ZrP2S6 (P42/m): theory against experiment

Lattice constant a. Calculations give 6.912 Å with DFT-PBE and 6.801 Å with DFT-r2SCAN. In the lab it is 6.682 Å (single crystal).

Lattice constant c. Calculations give 9.548 Å with DFT-r2SCAN and 9.527 Å with DFT-PBE. Measurements give 9.489 Å (single crystal).